Y5Cu4Ga [P4/mmm], -2.4% strain applied along the [001] axis by r2SCAN => cell volume per atom 20.9 Å^3/atom
Mg3BN3 [P4/mmm], -0.75% biaxial strain in the (100) plane by HSE06 => cell volume per atom 10.5 Å^3/atom [lab value: unstrained Mg3BN3 (P63/mmc): volume = 12.46 Å³/atom (diffraction)]
BaNb2O6 [Pmma], (010)-plane biaxial strain: +0.8% by PBEsol => cell volume per atom 14.1 Å^3/atom [lab value: unstrained BaNb2O6 (P21/c): volume = 13.86 Å³/atom (diffraction)]
ordered TiTe0.5Se0.5 [P-6m2] by r2SCAN => cell volume per atom 19.2 Å^3/atom
SrMnIn3 [Pm-3m], +2% strain applied along the [001] axis by LDA => cell volume per atom 25.0 Å^3/atom
BaMn2NP [Cmcm] by PBEsol (remark: not the ground state) => cell volume per atom 14.5 Å^3/atom
BaSrGa6AlIn [Imm2], (010)-plane biaxial strain: +2% by r2SCAN => cell volume per atom 23.5 Å^3/atom
CuVO3 [Im-3], (111)-plane biaxial strain: -0.8% by r2SCAN => cell volume per atom 9.3 Å^3/atom
h-ZrRuAs by PBEsol => cell volume per atom 16.1 Å^3/atom
PuRu2 [Fd-3m] by PET-OMat-S (machine-learned potential) => cell volume per atom 17.5 Å^3/atom [lab value: volume = 17.38 Å³/atom (diffraction)]
In4BP4Sb [Imm2] by PBEsol => cell volume per atom 23.6 Å^3/atom
W4GaGeC2 [P-6m2] by PBEsol => cell volume per atom 13.1 Å^3/atom